Task: estimate the PET-OMat-S (machine-learned potential) result for CuPt-ordered Ga2AsSb (space group R3m) (+1.6% biaxial strain in the (11-20) plane).
Answer: volume 28 Å³ per atom

Q: What does SevenNet-l3i5+D3(BJ) (machine-learned potential) give for magnesium metagermanate (MgGeO₃) (space group C2/m)?
A: The volume is 10 Å³ per atom.
Experimentally, MgGeO3 (C2/c) has a volume of 10.88 Å³/atom (293 K, diffraction).

Task: estimate the DFT (PBEsol) result for tungsten mononitride (WN) (space group P6₃mc).
Answer: volume 12 Å³ per atom
Measurements on WN (P-6m2) find a volume of 10.23 Å³/atom (diffraction).

Task: estimate the PET-MAD-S 1.6 (machine-learned potential) result for CsPbBrCl₂ (space group P4/mmm).
Answer: volume 38 Å³ per atom

Task: estimate the DFT (PBE) result for Cd₃Mg₃SSe₅ (space group P3m1).
Answer: volume 28 Å³ per atom

Q: What does PET-OMat-S (machine-learned potential) give for MgTi (space group R3̄m)?
A: The volume is 19 Å³ per atom.

Task: estimate the AM05 result for rocksalt yttrium antimonide.
Answer: volume 29 Å³ per atom
Experiment gives it a volume of 29.28 Å³/atom (diffraction).

Q: What does DFT (PBE) give for TiTa2NbC4 (space group Cmmm) (-1.6% biaxial strain in the (001) plane)?
A: The volume is 11 Å³ per atom.

Task: estimate the DFT (PBEsol) result for Au2P3 (space group C2/m) (+3% uniaxial strain along [001]).
Answer: volume 19 Å³ per atom
Experimentally, unstrained Au2P3 (C2/m) has a volume of 18.77 Å³/atom (diffraction).

Q: What does DFT (PBE) give for Mg₂Ag₃In₃ (space group P6̄m2) (+1.2% isotropic strain within the (0001) plane)?
A: The volume is 21 Å³ per atom.

Task: estimate the DFT (PBEsol) result for Ru₂FeTa (space group Fm3̄m).
Answer: volume 14 Å³ per atom

Q: What does DFT-LDA give for cadmium telluride (CdTe)?
A: The volume is 33 Å³ per atom.
Experiment gives it a volume of 34.01 Å³/atom (diffraction).

Task: estimate the r2SCAN+D3(BJ)-ATM result for Ga₄PAs₂Sb (space group Amm2).
Answer: volume 23 Å³ per atom

Task: estimate the DFT (PBEsol) result for TiTaAl₆ (space group C2/m) (-1% isotropic strain within the (001) plane).
Answer: volume 15 Å³ per atom

Q: What does DFT (PBEsol) give for IrPtGeSi (space group P2₁/m) ([010] axis strained uniaxially by -1.5%)?
A: The volume is 15 Å³ per atom.

Task: estimate the DFT (PBEsol) result for Mn₃ZnC (space group Pm3̄m) (moments aligned ferromagnetically).
Answer: volume 11 Å³ per atom

Task: estimate the rSCAN result for TiZrO₄ (space group R3̄m).
Answer: volume 10 Å³ per atom

Task: estimate the DFT (PBE) result for Na₃GdBr₆ (space group R3).
Answer: volume 32 Å³ per atom

Task: estimate the DFT (PBEsol) result for Li2Mg2CO (space group R3m) (at 1.5 GPa).
Answer: volume 11 Å³ per atom

Task: estimate the r2SCAN meta-GGA result for CsBiF₄ (space group R3̄m) (at 1.5 GPa).
Answer: volume 19 Å³ per atom

Q: What does r2SCAN meta-GGA give for tantalum disilicide (TaSi₂) (space group Fddd)?
A: The volume is 15 Å³ per atom.
In the lab, TaSi2 (P6422) shows a volume of 14.47 Å³/atom (diffraction).

Q: What does r2SCAN+D3(BJ) give for Ta₂W₂Se₇Te (space group P1) ([001] axis strained uniaxially by +0.8%)?
A: The volume is 22 Å³ per atom.

Q: What does DFT (PBE) give for BaCaTi₂O₆ (space group P4/mmm)?
A: The volume is 12 Å³ per atom.

Q: What does GFN1-xTB (tight binding) give for RuCo₃Si₈ (space group R3̄m)?
A: The volume is 14 Å³ per atom.

Task: estimate the DFT (PBE) result for PtNiGeSi (space group Pm) (+1% isotropic strain within the (100) plane).
Answer: volume 15 Å³ per atom

Q: What does rigid-ion Morse (force field) give for MgCoO₂ (space group Pmn2₁)?
A: The volume is 12 Å³ per atom.

Q: What does DFT (PBEsol) give for BaAl₂HfO₆ (space group P4/mmm) (at 5 GPa)?
A: The volume is 10 Å³ per atom.

Q: What does DFT (PBEsol) give for α-tin?
A: The volume is 35 Å³ per atom.
In the lab, it shows a volume of 34.19 Å³/atom (diffraction).

Q: What does DFT (PBEsol) give for ScVAlC (space group P-6m2) (-2% uniaxial strain along [11-20])?
A: The volume is 14 Å³ per atom.

Task: estimate the r2SCAN meta-GGA result for Pt₂Pd₂GeSi (space group Cm) ([010] axis strained uniaxially by +1.2%).
Answer: volume 16 Å³ per atom

Task: estimate the MEAM (force field) result for Fe₇Co₅Ni₂ (space group Cmmm).
Answer: volume 12 Å³ per atom

Task: estimate the MACE-MPA-0 (machine-learned potential) result for Lu2ScAlO6 (space group I4/m).
Answer: volume 11 Å³ per atom